Calculated properties

formula & space group & system & theory & remark & result & measured \\
\hline
HfSnPt$_2$Se$_8$ & P2/m & - & rMS-RPBEl & doubtful: it includes the strain energy of another functional's geometry & E$_{form}$ -0.51 eV/atom & - \\
BeAg2TiS4 & I-42m & - & PET-OMat-S (machine-learned potential) & without LO-TO splitting & ω$_{max}$(Γ) 466 cm^-1 & - \\
CrTiHfN3 & Imm2 & - & BEEF-vdW & - & total magnetic moment per atom 0.35 μB/atom & - \\
Ba$_2$HfTaO$_6$ & Fm$\bar{3}$m & - & rMS-RPBEl & - & volume 14.3 Å^3/atom & - \\
Sr$_6$Ag$_3$Al$_2$Sn & C2 & - & HSE06 & doubtful: it relaxed to a cell whose proportions differ from the given one's by over 8% & E$_{form}$ -0.28 eV/atom & - \\
TlGaSSe & C2/m & -1.5% uniaxial deformation along [100] & SCAN+rVV10 & - & strain energy per atom 0.703 meV per atom; applied uniaxial stress (σ > 0 for tension) -0.894 GPa & - \\
BeZnSi$_2$As$_4$ & I$\bar{4}$ & - & r2SCAN & - & softest optical mode frequency at q = 0 (negative if unstable) 102.0 cm^-1 & - \\
CsBaAs & P4/nmm & - & PET-OMAD-S (machine-learned potential) & - & volume 44.0 Å^3/atom & - \\
YGeTe & P4/nmm & - & LDA & - & E$_{form}$ -1.01 eV/atom & - \\
ordered In$_{0.5}$Al$_{0.5}$MoO$_4$ & P$\bar{3}$m1 & - & PBEsol & - & polycrystalline shear modulus in the Voigt-Reuss-Hill approximation 25.52 GPa; Young's modulus E in the Hill approximation 64.32 GPa; single-crystal elastic constant C11 129.4 GPa; single-crystal elastic constant C12 59.98 GPa; single-crystal elastic constant C13 20.44 GPa & - \\
In$_3$P$_2$As & P$\bar{4}$m2 & - & r2SCAN & - & unit-cell parameter a 4.226 angstrom; c-axis lattice parameter 17.90 angstrom; ρ 5.001 g cm⁻³; mean NN distance 2.577 angstrom & - \\
Ca$_2$YS$_3$ & P$\bar{3}$m1 & +3% strain along [0001], no Poisson relaxation & PBEsol & without LO-TO splitting & ω$_{max}$(Γ) 295 cm^-1 & - \\
CeCuGe & P6$_3$/mmc & - & r2SCAN & - & volume 21.2 Å^3/atom & volume = 21.28 Å³/atom (diffraction) \\
Re$_2$CoGa & F$\bar{4}$3m & - & PBEsol & - & E$_{form}$ 0.12 eV/atom & - \\
Cs2SeCl4Br2 & I4/mmm & -1.5% biaxial strain in the (001) plane & DSH & - & calculated smallest direct gap 4.258 eV & - \\
RuPt2Al4 & R-3m & +2% uniaxial strain along [0001] & LDA & - & electronic DOS in a window of about ±0.2 eV centered on the Fermi energy 0.256 states/eV per atom & - \\
Hf$_2$N$_2$S & Immm & -3.6% strain along [010], no Poisson relaxation & HSE06+BSE & - & refractive index n at 589 nm with electron-hole interaction 2.879 & - \\
ordered Ga$_{0.8}$Al$_{0.2}$As$_{0.4}$Sb$_{0.6}$ & Imm2 & - & HISS & - & calculated smallest direct gap 1.157 eV; hole eff. mass (directional harmonic avg.) 0.149 mₑ & - \\
delta-TiN & - & ε$_{biax}$ = -2.4% in the (111) plane & LDA & - & volume 8.9 Å^3/atom & unstrained TiN (Fm-3m): volume = 9.51 Å³/atom (diffraction) \\
PbSi$_3$CGe$_3$ & Pmm2 & ε$_{biax}$ = +3.6% in the (100) plane & GFN1-xTB (tight binding) & - & softest optical mode frequency at q = 0 (negative if unstable) 59.93 cm^-1 & - \\
NiGe & Pmmn & - & PBEsol & - & ρ(300 K) 12.3 μΩ cm & NiGe (Pnma): resistivity = 13.5 μΩ cm (film, 73 nm, 295 K) \\
Sr$_2$ZrFeO$_6$ & Fm$\bar{3}$m & - & PBEsol & - & total magnetic moment per atom 0.20 μB/atom & - \\
InGa2P2As & I-4m2 & - & PBEsol & doubtful & static dielectric constant ε$_0$ 15.1 & - \\
t-ZrO$_2$ & - & +2% strain along [001], no Poisson relaxation & HSE12 & - & calculated bandgap energy 6.27 eV & unstrained ZrO2 (tetragonal, P42/nmc): band gap = 5.8 eV \\
TiAu$_4$ & I4/m & - & AM05 & - & softest optical mode frequency at q = 0 (negative if unstable) 84.88 cm^-1 & - \\
Na$_2$LiTaS$_4$ & P$\bar{4}$2m & -1% uniaxial deformation along [100] & PET-OMat-S+D3(BJ) (machine-learned potential) & without LO-TO splitting & ω$_{max}$(Γ) 469 cm^-1 & - \\
HfPdCuIn & F$\bar{4}$3m & ε$_{biax}$ = +4.5% in the (110) plane & HSE03 & - & calculated bandgap energy 0.00 eV & - \\
Sr$_2$N$_2$Cl & C2/c & ε$_{biax}$ = -3% in the (001) plane & MACE-MPA-0 (machine-learned potential) & - & strain energy per atom 11.82 meV per atom; average in-plane stress (tensile positive) -3.306 GPa & - \\
Mg2BN2Br & C2/c & at 2 GPa & r2SCAN & - & softest optical mode frequency at q = 0 (negative if unstable) 68.18 cm^-1; mean electronic dielectric constant ε$_∞$ 3.525; n$_{avg}$ (long-wavelength limit, mean over directions) 1.877 & - \\
YScAu$_2$Ge$_2$ & P3m1 & ε$_{biax}$ = +1.6% in the (0001) plane & rev-vdW-DF2 & - & strain energy per atom 7.060 meV per atom; average in-plane stress (tensile positive) 3.548 GPa & - \\
Hf$_4$TaW$_3$Si$_4$ & I$\bar{4}$2m & ε$_{biax}$ = -0.75% in the (001) plane & MACE-MPA-0 (machine-learned potential) & - & volume 17.0 Å^3/atom & - \\
rhombohedral perovskite KNbO$_3$ & - & - & PBEsol & - & softest optical mode frequency at q = 0 (negative if unstable) 179.4 cm^-1; directionally averaged lattice thermal conductivity κ$_L$ at 300 K 8.808 W/(m K); κ$_L$ (⊥ c, 300 K) 9.122 W/(m K); c-axis lattice thermal conductivity at 300 K 8.181 W/(m K); lattice thermal conductivity (κ$_{xx}$ + κ$_{yy}$ + κ$_{zz}$)/3 at 300 K with one isotope per element 8.858 W/(m K) & KNbO3 (orthorhombic, Amm2): thermal conductivity = 4 W/(m K) \\